crystal  space group  case  functional  remark  result  observed
RuO4  P-43n  -1.2% biaxial strain in the (111) plane  PET-MAD-S 1.6+D3(BJ) (machine-learned potential)  -  E_strained − E_unstrained 0.369 meV atom⁻¹; average in-plane stress (tensile positive) -0.299 GPa  -
lithium hafnium molybdenum oxide Li2HfMoO6  R3, rhombohedral  -  PBE  without LO-TO splitting  highest-frequency Γ mode without LO–TO splitting 846 cm-1  -
Zn3Ga  Immm  +2% biaxial strain in the (001) plane  MACE-MPA-0 (machine-learned potential)  -  E_strained − E_unstrained 2.160 meV atom⁻¹; average in-plane stress (tensile positive) 0.941 GPa  -
Ti3AuC  Pm-3m  -  PBE  -  polycrystalline Poisson's ratio ν (Hill average) 0.233; speed of sound (longitudinal, polycrystalline) 6.315 km/s; transverse sound velocity vt of the polycrystalline aggregate 3.726 km/s; Debye temperature from elastic wave velocities 502.7 K  -
AlBN2  Amm2, orthorhombic  -  PET-OMAD-S (machine-learned potential)  doubtful: it includes the strain energy of another functional's geometry  E_f -0.84 eV atom⁻¹  -
ordered Sc2Ga0.5Al0.5As3  P3m1, trigonal  -  r2SCAN  -  harmonic average of the effective mass of holes over crystal directions 0.287 m_e  -
mercury tin sulfide HgSnS2  P-6m2, hexagonal  -  r2SCAN  -  density of states within about 0.2 eV of the Fermi energy 0.171 states/eV per atom  -
BN  F-43m  +2% biaxial strain in the (001) plane  GW (G0W0 from LDA)  -  calculated min. direct gap 10.47 eV  BN (hexagonal (h-BN), P63/mmc): smallest direct gap 6.45 eV (film, doped, 300 K, photocurrent excitation spectroscopy)
barium calcium fluoride BaCa2F6  P-3m1, trigonal  +1.6% biaxial strain in the (0001) plane, other dimensions held  HSE06@PBE  -  calculated E_gap 8.70 eV  -
Ti3MoAl8 intermetallic  Imm2, orthorhombic  -1.5% biaxial strain in the (001) plane  PBEsol  -  longest Ti–X distance (X = first-shell neighbor) 3.082 Å; (001) out-of-plane strain 1.137 %  -
cerium zirconium oxide Ce3ZrO8  P4/mmm, tetragonal  started as P-4m2  PBEsol  -  E_f -3.52 eV atom⁻¹  -
magnesium mercury zinc telluride MgHg3Zn2Te6  P3m1, trigonal  -  BLYP  -  mean atomic volume 36.3 Å³/atom  -
Pb5GeS4Se2  C2/m  -  SevenNet-l3i5 (machine-learned potential)  -  incompressibility 52 GPa  -
B2 RuAl  -  -  revPBE  -  density of states within about 0.2 eV of the Fermi energy 0.824 states/eV per atom; mean magnitude of the group velocity on the Fermi surface 5.364 10⁵ m/s  -
strontium titanium ruthenium oxide Sr3TiRu2O9  Cmmm, orthorhombic  -  PBE  -  magnetic moment 0.25 Bohr magnetons per atom  -
ZrTiS2Se2  -  sheet, +1% uniaxial strain along a shortest lattice vector  r2SCAN  -  calculated min. direct gap 0.479 eV  -
ordered Mg0.25Zn0.75S0.5Se0.5  P3m1, trigonal  +2% uniaxial strain along [1-100]  PBEsol  -  mean atomic volume 21.8 Å³/atom  -
ordered Mg0.2Zn0.8O  R3m, rhombohedral  -  MACE-MPA-0 (machine-learned potential)  -  softest optical mode frequency at q = 0 (negative if unstable) 59.02 cm-1  -
ordered TaAs0.5P0.5  Imm2, orthorhombic  +3% uniaxial strain along [010]  MACE-MPA-0 (machine-learned potential)  without LO-TO splitting  highest-frequency Γ mode without LO–TO splitting 337 cm-1  -
tantalum tin sulfide Ta3SnS6  P63/mcm, hexagonal  -1.6% biaxial strain in the (11-20) plane  PBEsol  -  (11-20) out-of-plane strain 0.676 %  -
SnSiO4  F-43m  -  HSE06  -  calculated min. direct gap 4.848 eV  -
ZnAl2O4 spinel  -  -1.6% uniaxial strain along [001]  rigid-ion Morse (force field)  -  E_strained − E_unstrained 1.008 meV atom⁻¹; uniaxial stress (+ tensile, − compressive) -2.128 GPa  -
magnesium tin oxide MgSnO2  P4mm, tetragonal  at 2 GPa  PBE+D3(BJ)  -  cell length a 3.844 Å; length of lattice vector c 4.282 Å; volumetric mass density 4.592 g/cm3; mean NN distance 2.049 Å; d_min(O–first shell) 1.996 Å; longest O–X distance (X = first-shell neighbor) 2.208 Å  -
thallium rubidium gold oxide TlRbAu2O4  Amm2, orthorhombic  -  MACE-MPA-0+D3(BJ) (machine-learned potential)  doubtful: it relaxed to a cell whose proportions differ from the given one's by over 8%  incompressibility 35 GPa  -